First-principles data

Hf2Zr2TiO10 (space group R3m) by DFT (PBEsol) => formation enthalpy -3.4 eV atom⁻¹
MnAg4Sn (space group R3m) by r2SCAN meta-GGA => formation enthalpy 0.1 eV atom⁻¹
MgIn2GeN4 (space group I-42m) by M06-SX => calculated bandgap energy 2.3 eV
Sc9Al3N2 (space group P-3m1), at 12 GPa by DFT (PBEsol) (remark: doubtful: the average over energy may be far from the value at the Fermi level itself, and can even change the other way) => DOS near E_F (about ±0.4 eV) 0.675 states/eV per atom
Tl2Al2Se3S (space group Pm) by DFT (PBEsol) (remark: without LO-TO splitting) => top zone-centre optical mode 467 1/cm
BeAg2SnTe4 (space group Ama2) by r2SCAN meta-GGA => configurational energy (I-42m ordering taken as zero) 15.50 meV atom⁻¹
Mg6Ir2Ag (space group P-3m1) by HSE06 hybrid DFT => calculated bandgap energy 0.0 eV
GdMn2Si2 (space group I4/mmm), +0.8% biaxial strain in the (001) plane by PBEsol+SOC => net magnetization 2.1 μB per atom [experiment: unstrained GdMn2Si2 (tetragonal ThCr2Si2-type, I4/mmm): saturation moment per atom 0.9 μB (5 K, vibrating sample magnetometry)]
Hf6AlGaN2 (space group Amm2), -0.8% uniaxial strain along [001] by PET-OMat-S (machine-learned potential) => strain energy E_s 0.518 meV atom⁻¹, σ (uniaxial, tension positive) -1.301 GPa
Th3P4-type La3Te4, +2% uniaxial strain along [110] by HSE06 hybrid DFT (remark: doubtful: the result may owe much to the strain of another method's geometry) => DOS near E_F (about ±0.4 eV) 0.608 states/eV per atom
LiO2Cl (space group Cmcm) by HSE06 hybrid DFT (remark: doubtful: it relaxed to a cell whose proportions differ from the given one's by over 8%) => mean atomic volume 15 Å3/atom [experiment: LiO2Cl (P42/ncm): volume 14.35 Å³/atom (293 K, diffraction)]
Sc2TiN3 (space group P-3m1), on the lattice of Sc2HfN3 by LAK => DOS near E_F (about ±0.2 eV) 0.253 states/eV per atom
C14H24Si2 (space group C2/m) by DFT-LDA (remark: doubtful) => conduction-band effective mass 1.99 m0
Sr2NiSO6 (space group I4/m) by r2SCAN+rVV10 => net magnetization 0.2 μB per atom
TiTa3Nb2Ru6 (space group P4mm) by HSE06 hybrid DFT => formation enthalpy -0.5 eV atom⁻¹
Rb3Na6SbAs2O12 (space group I222) by mBJ => calculated bandgap energy 5.7 eV